According to PBEsol, monoclinic ordered Y<sub>3</sub>Sc<sub>0.5</sub>Al<sub>0.5</sub>N<sub>4</sub> in C2/m has a lattice parameter a of 21.84 Å, a unit cell dimension b of 3.340 Å, a c-axis lattice parameter of 5.816 Å, a volumetric mass density of 5.641 g cm⁻³, a mean nearest-neighbour distance of 2.337 Å and an angle between the a and c axes of the conventional cell of 95.44 deg.

At the LDA level, orthorhombic Cs<sub>2</sub>ZnS<sub>2</sub> in Ibam (+4.5% biaxial strain in the (001) plane, other dimensions held) shows a total energy per atom referenced to zero strain of 17.55 meV atom⁻¹ and an average of the two in-plane principal stresses (tension taken as positive) of 1.887 GPa.

According to LDA, orthorhombic ordered InP<sub>0.4</sub>Sb<sub>0.6</sub> in Imm2 has a volume per atom of 30.1 A^3/atom.

According to r²SCAN, beta-quartz SiO<sub>2</sub> (+2.4% biaxial strain in the (10-10) plane) has a volume per atom of 14.0 A^3/atom. In the lab, unstrained SiO2 (P6222) shows a volume of 13.23 Å³/atom (diffraction).

At the PBEsol level, monoclinic NbWMo<sub>2</sub> in Pm (-1% biaxial strain in the (001) plane) shows a volume per atom of 15.7 A^3/atom.

According to PBE, orthorhombic TaRuRhCo in Pmmm has a maximum first-shell bond length around tantalum of 2.715 Å.

At the PBEsol level, Mg3ZnS4 in R-3m shows a volumetric mass density of 3.260 g cm⁻³, a mean nearest-neighbour distance of 2.561 Å, a lattice parameter a of 3.636 Å, a c-axis lattice parameter of 35.58 Å and a mean distance d<sub>avg</sub> of the 6 nearest atoms from the S site of 2.570 Å.

According to PBEsol, a two-dimensional structure of SnS<sub>2</sub> (+0.75% biaxial strain in its plane) has an ionization energy of 6.79 eV.

According to PBEsol, half-Heusler ErNiBi has a volumetric mass density of 11.08 g cm⁻³, a mean nearest-neighbour distance of 2.766 Å, a lattice parameter a of 6.388 Å and a mean distance d<sub>avg</sub> of the 4 nearest atoms from the Er site of 2.766 Å. Experimentally, ErNiBi (F-43m) has a = 6.386 Å (polycrystal, powder X-ray diffraction).

According to PET-MAD-S 1.6 (machine-learned potential), Ge2Bi2S5 in Cm has a volume per atom of 26.0 A^3/atom.

At the PBEsol level, monoclinic ordered Sn<sub>0.5</sub>Ge<sub>0.5</sub> in C2/m (+3% biaxial strain in the (010) plane) (remark: doubtful) shows a ⟨v<sub>F</sub>⟩ of 9.476 10⁵ m/s.

According to PBE, Ba2HfNbO6 in P4/mmm, tetragonal has a Fermi-level density of states of 0.267 states/eV per atom.

At the PBEsol level, NaLiCr2F8 in Immm (+0.8% biaxial strain in the (100) plane) (remark: doubtful) shows a harmonic mean of the directional hole effective masses of 6.075 m_0.

At the rev-vdW-DF2 level, Ag in Fm-3m shows a DOS near E<sub>F</sub> (about ±0.2 eV) of 0.268 states/eV per atom, a ⟨v<sub>F</sub>⟩ of 14.11 10⁵ m/s, a directionally averaged bare plasma frequency of 9.142 eV and an orientationally averaged ρλ figure of merit of 8.478 10⁻¹⁶ Ω m². In experiments on it, the plasma energy is 9.1 eV (Drude, interband term separate).

At the GW (G₀W₀@PBE) level, CsCl-type RbI in Pm-3m (-1% biaxial strain in the (001) plane) shows a computed lowest direct band-gap energy E<sub>dir</sub> of 5.854 eV. As measured, unstrained RbI (rocksalt, Fm-3m) has a band gap of 6.1 eV.

According to MACE-MPA-0+D3(BJ) (machine-learned potential), orthorhombic KAuTe<sub>5</sub> in Ibam (remark: doubtful: it relaxed to a cell whose proportions differ from the given one's by over 8%; without LO-TO splitting) has a highest-frequency Γ mode without LO–TO splitting of 161 cm⁻¹.